Sc3Ni2CuGa3 (P-62m), no spin
functional: r²SCAN
volumetric mass density: 6.23 g/cm^3
E_coh: 4.38 eV per atom
electronic density of states at the Fermi level N(E_F): 0.45 per eV per atom

rhombohedral Cl₃PS (R3m, rhombohedral)
functional: r2SCAN+D4
volumetric mass density: 1.91 g/cm^3
E_compound − E_competing phases: 6 meV per atom

monoclinic tribarium tungstate (P2₁/c, monoclinic)
functional: r²SCAN
V/N: 17.0 Å³ per atom

cubic GeSbTi₆ (Pm3̄, cubic)
functional: r²SCAN
E_f: -0.43 eV per atom

triclinic Cr₅Mg₂S₇ (P1, triclinic)
functional: r²SCAN
highest magnetic moment on any atom: 3.46 μ_B
saturation magnetisation μ_0M_s: 0.00 T
absolute DOS spin polarization at E_F: 0.0 %
magnetic energy difference ΔE = E_other − E_FM (lowest-energy other order): -41 meV per magnetic atom

orthorhombic iron(III) oxychloride (Pmmn, orthorhombic)
functional: r2SCAN+rVV10
V/N: 16.1 Å³ per atom
measured: volume = 16.47 Å³/atom (diffraction)

orthorhombic LuNO₄ (Aem2, orthorhombic)
functional: HSE06
calculated direct band gap: 4.65 eV

orthorhombic Cl₆LiNiW (P222₁, orthorhombic)
functional: HSE06
HSE06 band gap: 2.37 eV

hexagonal manganese thiochromite (P6₃mc, hexagonal)
functional: HSE06
volumetric mass density: 3.73 g/cm^3

NaBa2PuO6 (Fm-3m)
functional: r²SCAN
E_f: -2.79 eV per atom

monoclinic GaN₄NaSi₂ (Pc, monoclinic)
functional: r²SCAN
calculated electronic band gap: 3.21 eV

UB (C2/m)
functional: r²SCAN
G-modulus: 166 GPa
tensile modulus: 388 GPa

cubic CoPd₂S₄ (Fd3̄m, cubic), double counting: fixed, kelvin: 600
functional: PBEsol+DMFT at 600 K with a fixed double counting, paramagnetic
DMFT spectral gap in the paramagnetic state: 0.0 eV
DMFT mass enhancement: 1.4
DMFT electronic specific heat coefficient per formula unit: 11.4 mJ/(mol K²)
largest persistent on-site moment along one axis in the paramagnetic DMFT solution: 0.4 μ_B
max. local √⟨m_z²⟩ (DMFT): 1.60 μ_B

Co5Ni3B7 (Imm2)
functional: r²SCAN
volumetric mass density: 7.54 g/cm^3
E_compound − E_competing phases: 47 meV per atom
E_coh: 5.63 eV per atom
electronic density of states at the Fermi level N(E_F): 0.27 per eV per atom

cubic Br₆SiTl₂ (Fm3̄m, cubic)
functional: PBE
magnetic moment per atom: 0.00 μB/atom

orthorhombic RhSn₄ (Pmma, orthorhombic)
functional: r²SCAN
volumetric mass density: 7.88 g/cm^3
E_compound − E_competing phases: 73 meV per atom
E_coh: 3.87 eV per atom
electronic density of states at the Fermi level N(E_F): 0.50 per eV per atom